HSE predicts that MgAu2SnS4 (I-42m) has a theoretical direct gap E_g,dir of 0.598 eV and a hole effective mass (harmonic mean over directions) of 0.269 m0. HSE06+D3(BJ) predicts that C₁₂H₁₆Cl₄N₂O₆Pt (P1̄, triclinic) (external pressure of 4 GPa) has a theoretical direct gap E_g,dir of 2.686 eV. HISS gives C₂₃H₂₅NO₄ (P1̄, triclinic) (external pressure of 2 GPa) a theoretical direct gap E_g,dir of 2.865 eV. HSE gives CsInCl₃ (R3̄, rhombohedral) a theoretical direct gap E_g,dir of 2.726 eV. As measured, CsInCl3 (charge-ordered distorted double perovskite, I4/m) has an optical gap of 2.9 eV (300 K, optical absorbance in diamond anvil cell). HSE predicts that BeCdSnGeP4 (I-4) (on the lattice of BeCdSnSiP4) has a theoretical direct gap E_g,dir of 1.811 eV. HSE gives NaSnPO5 (C2/c) a theoretical direct gap E_g,dir of 5.301 eV. HSE predicts that Mg₃SnSeTe₃ (R3m, rhombohedral) has a theoretical direct gap E_g,dir of 1.538 eV. evGW0@r2SCAN predicts that C51H33Cl3O4S4 (P1) has a theoretical direct gap E_g,dir of 5.105 eV. HSE gives RbLaS2 (R-3m) a theoretical direct gap E_g,dir of 3.803 eV, a Voigt–Reuss–Hill shear modulus of 23.40 GPa, a polycrystalline Young's modulus (Hill) of 58.68 GPa, a c11 of 81.50 GPa, a c12 of 25.48 GPa and a c13 of 21.08 GPa. rVV10 predicts that C₃H₃BrN₂S₃ (P2₁/m, monoclinic) has a theoretical direct gap E_g,dir of 1.465 eV. GW (G0W0 from PBE) gives Sn₆H₁₈F₂N₂Pd (C2/m, monoclinic) (external pressure of 1.5 GPa) a theoretical direct gap E_g,dir of 3.619 eV. rVV10 predicts that C₁₂H₁₀N₂Te₂ (P1, triclinic) has a theoretical direct gap E_g,dir of 1.452 eV. CAM-B3LYP+SOC gives SnHg₃S₄ (P4̄3m, cubic) (under biaxial strain of -1% in the (001) plane) a theoretical direct gap E_g,dir of 4.099 eV. r2SCAN+D3(BJ)+SOC predicts that stannite Cu₂HgGeS₄ (I4̄2m, tetragonal) (uniaxial [100] strain of +1%) has a theoretical direct gap E_g,dir of 0.334 eV. Experimentally, unstrained Cu2HgGeS4 (high-temperature orthorhombic, Pmn21) has a band gap of 1.6 eV. evGW0@r2SCAN gives Rb₂CdGeSe₄ (I4̄, tetragonal) a theoretical direct gap E_g,dir of 3.163 eV. BLYP predicts that SrPbZr₃O₈ (Cm, monoclinic) has a theoretical direct gap E_g,dir of 3.703 eV. B3LYP predicts that chalcopyrite CdSnP₂ (I4̄2d, tetragonal) (shear strain of +1.8% between the [110] and [001] directions) has a theoretical direct gap E_g,dir of 1.385 eV. Experimentally, unstrained CdSnP2 (chalcopyrite, I-42d) has a band gap of 1.17 eV (direct, lowest interband transition A). HSE06+D3(BJ) gives Hf3ZrS3Se5 (Cm) a theoretical direct gap E_g,dir of 1.268 eV. HSE gives Mg2PbCl6 (P-31m) a theoretical direct gap E_g,dir of 5.274 eV. MS2 predicts that NaSnF₂Br (P2₁/m, monoclinic) (constrained to the NaSnF₂Cl lattice) has a theoretical direct gap E_g,dir of 3.367 eV. DD-r2SCANH gives SrZrN₂ (I4̄2d, tetragonal) (external pressure of 6 GPa) a theoretical direct gap E_g,dir of 4.107 eV. PBEsol+D3(BJ) gives HgMg₇S₆Se₂ (P3m1, trigonal) a theoretical direct gap E_g,dir of 1.387 eV. HSEsol predicts that Ca3YNP2 (Immm) has a theoretical direct gap E_g,dir of 1.618 eV. PBEsol+D3(BJ) gives Cu₂ZnGeS₂Te₂ (C2, monoclinic) (under biaxial strain of +1.2% in the (001) plane) (remark: doubtful: the gap is so narrow that the bands may be crossed or inverted) a theoretical direct gap E_g,dir of 0.108 eV. GW (G0W0 from PBE) predicts that Cs₃Cl₂Br (P3̄m1, trigonal) has a theoretical direct gap E_g,dir of 7.189 eV. HSE gives SrCaCu₄O₆ (P2₁/m, monoclinic) a theoretical direct gap E_g,dir of 0.597 eV. HSE06+D3(BJ) predicts that AgAuS₂ (C2/m, monoclinic) (under biaxial strain of +0.75% in the (010) plane) (remark: doubtful) has a theoretical direct gap E_g,dir of 1.609 eV. r2SCAN+D3(BJ) predicts that NS₃F (Pc, monoclinic) has a theoretical direct gap E_g,dir of 2.104 eV. r2SCAN+rVV10 gives C6H8Br2N2Ni (P2/c) (on the lattice of C6H8Cl2N2Ni) a theoretical direct gap E_g,dir of 1.093 eV. HSE predicts that InAlSe2 (I-42d) has a theoretical direct gap E_g,dir of 2.347 eV and a hole effective mass (harmonic mean over directions) of 0.468 m0. CAM-B3LYP gives Cs₂RbInF₆ (Fm3̄m, cubic) a theoretical direct gap E_g,dir of 10.98 eV. BEEF-vdW gives Sc₃In₃HfSe₈ (R3̄m, rhombohedral) a theoretical direct gap E_g,dir of 0.328 eV.